Simulation summary

According to r2SCAN, Hf4CuSi4 in C2/m has a V/N of 16.3 Å³ per atom. Measurements on it find a volume of 16.43 Å³/atom (296 K, diffraction).
According to r2SCAN+rVV10, orthorhombic LuBiSe3 in No. 62 has a V/N of 25.7 Å³ per atom.